| compound | symmetry | case | functional | remark | result | expt. |
|---|---|---|---|---|---|---|
| orthorhombic AuV₂Ta₆ | #71 | - | HSE06 | - | average DOS within approximately ±0.2 eV of the Fermi level 0.689 states/eV per atom | - |
| cubic Zr₃As₄ | #220 | - | PET-OMat-S (machine-learned potential) | - | E_form -0.9 eV per atom | - |
| orthorhombic SnClI | #62 | -0.5% uniaxial deformation along [010] | r2SCAN+rVV10 | - | E_strain 0.087 meV/atom; applied uniaxial stress (σ > 0 for tension) -0.155 GPa | - |
| cubic Cu₄AuU | #216 | - | PBEsol+SOC | not the ground state; doubtful | average DOS within approximately ±0.2 eV of the Fermi level 1.607 states/eV per atom | - |
| orthorhombic Zr₆Sc₂AsP₃ | #38 | - | r2SCAN | - | cell volume per atom 19 Å³ per atom | - |
| tetragonal ZnCo₂Gd₃ | #123 | - | HSE06 | - | E_form -0.2 eV per atom | - |
| trigonal MoVSnS₆ | #156 | at 2 GPa | PBEsol+DMFT | - | largest persistent d-electron local moment in the paramagnet 0.701 μ_B; largest instantaneous d-shell magnetic moment 1.886 μ_B; QP mass enhancement 1.561 | - |
| orthorhombic Ti₄Bi₂NaCsO₁₂ | #38 | biaxially strained by -0.5% in the (001) plane | PBEsol | doubtful | hole conductivity effective mass (directional harmonic mean) 1.484 m_0 | - |
| hexagonal RuAlMo₄N₂ | #187 | -0.5% uniaxial deformation along [11-20] | PBEsol | - | cell volume per atom 12 Å³ per atom | - |
| CrPtF6 | P-31c | - | r2SCAN | - | magnetic moment per atom 0.5 μB per atom | - |
| orthorhombic Pd₃Sb₂ | #72 | - | MACE-MPA-0 (machine-learned potential) | - | lowest zone-center optical phonon frequency (negative if imaginary) 58.07 cm⁻¹ | - |
| orthorhombic ZnAg₂Cd₃ | #65 | - | PBEsol | - | cell volume per atom 18 Å³ per atom | - |
| chalcopyrite GaCuSe₂ | - | - | PBEsol | - | median energy of optical transitions 2.991 eV | - |
| orthorhombic InS | #58 | +3% uniaxial deformation along [100] | HSE06 | - | calculated minimum direct energy gap 2.715 eV; E_strain 0.382 meV/atom; applied uniaxial stress (σ > 0 for tension) 0.199 GPa | unstrained InS (orthorhombic, Pnnm): smallest direct gap = 2.58 eV (single crystal, 10 K, optical absorption) |
| ReSTe | F-43m | +3% uniaxial strain along [110] | r2SCAN | - | E_strain 6.958 meV/atom; applied uniaxial stress (σ > 0 for tension) 3.290 GPa | - |
| Mg6S4SeTe | Cm | - | PBEsol | doubtful | hole conductivity effective mass (directional harmonic mean) 0.530 m_0 | - |
| tetragonal Ni₂PtTiGe₂ | #99 | - | PBEsol | - | E_form -0.5 eV per atom | - |
| tetragonal Sn₂MoNb₅ | #115 | biaxially strained by -2% in the (001) plane | PBEsol | - | cell volume per atom 17 Å³ per atom | - |
| tetragonal PdRhAs | #129 | - | HISS | - | bulk modulus K 177 GPa | - |
| orthorhombic RhNi₃Nb₄ | #47 | - | PET-OMat-S (machine-learned potential) | - | lowest zone-center optical phonon frequency (negative if imaginary) 88.76 cm⁻¹ | - |
| cubic MgCoMn₂ | #216 | - | PBEsol | doubtful | cell parameter a 5.827 angstrom; density ρ 6.482 g cm⁻³; mean distance to the closest neighbouring atom 2.523 angstrom | - |
| monoclinic W₂MoHfO₁₀ | #8 | - | r2SCAN | - | cell volume per atom 14 Å³ per atom | - |
| cubic TaNiF₆ | #225 | lattice fixed to that of PdTaF₆ | PBEsol | - | magnetic moment per atom 0.1 μB per atom | - |
| monoclinic VZr₃N | #12 | - | r2SCAN | - | calculated bandgap 0.0 eV | - |